Computed values

GeBi4Te7 (space group P-3m1), +1% biaxial strain in the (0001) plane / LDA (VWN) / theoretical band gap 0.3 eV; vs experimental value: unstrained GeBi4Te7 (P-3m1): band gap = 0.21 eV (powder, temperature dependence of resistivity in the intrinsic region)
TaVO5 (space group Cm), in the TaNbO5 lattice / GW (G0W0@PBE) / theoretical band gap 3.3 eV
Sr2ZrSnO6 (space group P4mm) / PBEsol / theoretical band gap 2.6 eV
Sn2CSi (space group P3m1), external pressure of 4.5 GPa / PBEsol+D3(BJ) / theoretical band gap 0.0 eV
BiLaO3 (space group Pmm2) / PBE+D3(BJ) / theoretical band gap 1.3 eV
4H-GeC (space group P63mc), +1% biaxial strain in the (0001) plane / PBEsol / theoretical band gap 2.0 eV
InGaAl2N4 (space group Cm) / HSE06@PBE / theoretical band gap 2.9 eV
Ga5AlSb6 (space group P3m1), external pressure of 4.5 GPa / r2SCAN / theoretical band gap 0.8 eV
TiSiC2 (space group R3m), +1.6% [0001] uniaxial strain, lateral dimensions fixed / HSE06+D3(BJ) / theoretical band gap 2.0 eV
MnFeNi2 (space group Pmmm), +2% (100) biaxial strain / PBE / theoretical band gap 0.0 eV
ZrW3TiC5 (space group R3m), -2.4% (0001) biaxial strain / r2SCAN / theoretical band gap 0.0 eV
Sr2SO5 (space group C2/m) / HSE06@PBE / theoretical band gap 4.7 eV